First-principles data

When Bi5SbSe4Te5 (P3m1) is calculated with r2SCAN+D3(BJ), the computed lowest direct band-gap energy E_dir is 0.568 eV. When MgIrAs2 (R3m) is calculated with GGA-PBE, the density of states within about 0.2 eV of the Fermi energy is 0.535 states/eV per atom and the mean magnitude of the group velocity on the Fermi surface is 4.727 10⁵ m/s. When SnCdO2 (P4mm) (constrained to the SnZnO2 lattice) is calculated with LDA, the computed lowest direct band-gap energy E_dir is 0.925 eV. When L10 CoPt (P4/mmm) (ferromagnetic) is calculated with GGA-PBEsol, the volume per atom is 12.9 Å3/atom. Experiment gives CoPt (P4/mmm) a volume of 13.34 Å³/atom (diffraction). When Pt3NiV2Si2 (Pm) is calculated with GGA-PBE, the net spin moment is 0.08 μB per atom. We ran GFN1-xTB (tight binding) on ordered Ge0.25Si0.75 (Pmn21) (+1.5% (001) biaxial strain) and found that its frequency of the lowest Γ-point optical mode (negative values denote imaginary frequencies) is 84.46 cm^-1. We ran GGA-PBEsol on Fe2Co2MnNi (P4/mmm) (on the lattice of Fe2Co2PtNi) and found that its net spin moment is 2.19 μB per atom. We ran r²SCAN on In3PSb2 (I4/mmm) (under 2 GPa) and found that its density of states within about 0.2 eV of the Fermi energy is 0.527 states/eV per atom. We ran GGA-PBEsol on rock-salt CsCl (Fm-3m) and found that its electron effective mass is 0.40 m_0. When ordered Hf0.5Zr0.5GeO4 (Pm) is calculated with MACE-MPA-0 (machine-learned potential), the isotropic shear modulus μ (Hill approximation) is 44.23 GPa and the Hill-averaged Young's modulus is 114.3 GPa. When YAlSe3 (P63/mmc) is calculated with SevenNet-l3i5 (machine-learned potential), the volume per atom is 26.1 Å3/atom. When Ca3Hf3Cd2C2 (P-4m2) (-3% biaxial strain in the (001) plane) is calculated with GGA-PBEsol, the volume per atom is 20.0 Å3/atom. We ran SCAN on Pb2NbWO6 (P4/mmm) (under 8 GPa) and found that its computed band gap Eg is 0.00 eV. When ordered InSe0.5S0.5 (Pmn21) (+0.8% (001) biaxial strain) is calculated with r²SCAN, the electron effective mass is 0.35 m_0. When CeNi2Si2 (I4/mmm) is calculated with r²SCAN, the density of states within about 0.2 eV of the Fermi energy is 1.004 states/eV per atom. We ran GGA-PBEsol on ZrTi2N3 (C2/m) and found that its density of states within about 0.4 eV of the Fermi energy is 0.389 states/eV per atom. When Ag5In3Sn4 (Pmm2) is calculated with GGA-PBEsol, the enthalpy of formation is 0.03 eV/atom. When ordered Mg0.5Zn0.5SiO3 (R3) (+1% (10-10) biaxial strain) is calculated with MACE-MPA-0 (machine-learned potential), the volume per atom is 9.3 Å3/atom. When ordered In0.5Ga0.5Sb (Pmmn) is calculated with LAK, the density of states within about 0.2 eV of the Fermi energy is 0.364 states/eV per atom. When K2ZrWO6 (P4/mmm) is calculated with GGA-PBE, the density of states within about 0.2 eV of the Fermi energy is 0.097 states/eV per atom. When Mg2PCl (R3m) is calculated with PBE+D3(BJ), the computed lowest direct band-gap energy E_dir is 0.291 eV. When Hf3Zr3Si2O16 (C2) is calculated with MACE-MPA-0+D3(BJ) (machine-learned potential) (remark: without LO-TO splitting), the highest phonon wavenumber at q = 0 (without LO–TO splitting) is 838 cm^-1. When ordered Ga0.25Al0.75N (P-43m) is calculated with GW (G0W0@PBE), the computed lowest direct band-gap energy E_dir is 4.759 eV. In the lab, Ga0.25Al0.75N (alloy, P63mc) shows a band gap of 5.2 eV (film, doped, 295 K, photoluminescence). We ran vdW-DF on ZrSnS4 (P2/m) and found that its volume per atom is 25.4 Å3/atom.